formula	symmetry	functional	remark	ω_max(Γ) [cm-1]	observed
Sr₃Fe₂O₄Br₂	I4/mmm	GGA-PBEsol	without LO-TO splitting	505	-
BaBiSeS	R3m	PET-OMat-S (machine-learned potential)	without LO-TO splitting	185	-
YScCSe	P6₃mc	PET-OMAD-S (machine-learned potential)	without LO-TO splitting	541	-
NiCo₂Cu₂Al	Imm2	PET-OMat-S (machine-learned potential)	without LO-TO splitting	337	-
SnPbTi₂O₆	Amm2	MACE-MPA-0 (machine-learned potential)	without LO-TO splitting	620	-
NaHSe	P21/m	PBE0	without LO-TO splitting	2368	-
CoAsS3	C2/m	LDA	without LO-TO splitting	385	-
CdCr₂VO₆	R3	GGA-PBEsol	without LO-TO splitting	591	-
Y₂ScIrAl₃Sn₂	Amm2	SevenNet-0 (machine-learned potential)	without LO-TO splitting	330	-
SrCu₄Ge₃	P4/mmm	GGA-PBEsol	without LO-TO splitting	227	-
PbB₂Te₄	I422	WC	without LO-TO splitting	628	-
Hf₆ZnBi₂	P-62m	PET-MAD-S 1.6 (machine-learned potential)	without LO-TO splitting	252	-
V₂CoGa	Ama2	MACE-MPA-0 (machine-learned potential)	without LO-TO splitting	233	-
Co₃GeO₄	I-42m	SevenNet-0 (machine-learned potential)	without LO-TO splitting	525	-
Pd₂AuCuSn₄	P-3m1	GGA-PBEsol	without LO-TO splitting	221	-
InGeS₃	P-31m	PET-OMAD-S+D3(BJ) (machine-learned potential)	without LO-TO splitting	402	-
TiRh4Zn2Ge	P4/mmm	HSE	without LO-TO splitting	296	-
FePt4Pd4	I4/mmm	PET-OMat-S (machine-learned potential)	without LO-TO splitting	214	-
TiNi₄Al₅	P4/mmm	SevenNet-0 (machine-learned potential)	without LO-TO splitting	329	-
Ca₂Fe₂N₃	C2/m	PET-OMat-S (machine-learned potential)	without LO-TO splitting	709	-
CIN	P4/nmm	PET-MAD-S 1.6+D3(BJ) (machine-learned potential)	without LO-TO splitting	2147	CIN (R3m): highest zone-centre phonon 2172 cm⁻¹ (78 K, Raman)
KAg₃HgC₆N₆	P312	SevenNet-0 (machine-learned potential)	without LO-TO splitting	2160	-
TiPd₂O₆	P-31m	GGA-PBEsol	without LO-TO splitting	703	-
CoPt₄	I4/mmm	GGA-PBEsol	without LO-TO splitting	254	-
NaHg2GaO4	I-42m	GGA-PBEsol	without LO-TO splitting	602	-
Ag₂AuAl	P4/mmm	PET-OMAD-S (machine-learned potential)	without LO-TO splitting	249	-
Mg₂HgS₂Te	I-4m2	PET-OMat-S (machine-learned potential)	without LO-TO splitting	321	-
Sc2In2As3F3	C2	PET-MAD-S 1.6+D3(BJ) (machine-learned potential)	without LO-TO splitting	415	-
CsIrS₂	R3m	GGA-PBEsol	without LO-TO splitting	340	-
Sc4TiCd5	P4/mmm	GGA-PBEsol	without LO-TO splitting	197	-
C₂H₁₄F₄O₅SeZr	P-1	SevenNet-0+D3(BJ) (machine-learned potential)	without LO-TO splitting	3490	-
Sc₂AsSbO₈	Cmmm	GGA-PBEsol	without LO-TO splitting	774	-